Computed values

Calculations on ZnLiAl [#99] with PET-MAD-S 1.6 (machine-learned potential) yield a lowest optical phonon at the zone centre (negative if imaginary) of 135.2 cm⁻¹.
Calculations on Y2CdSe4 [P3m1] (at 1.5 GPa) with PBE yield a hole mass (harmonic mean over directions) of 1.644 m_e.
With PET-OMAD-S (machine-learned potential), we obtain for a sheet of WSSe an energy of formation of -0.7 eV/atom.
Experimentally, SnO2 (P42/mnm) at ambient pressure has a volume of 11.91 Å³/atom (diffraction). Calculations on SnO₂ [#180] (P = 6 GPa) with PET-OMAD-S (machine-learned potential) yield a volume of 19 Å³/atom.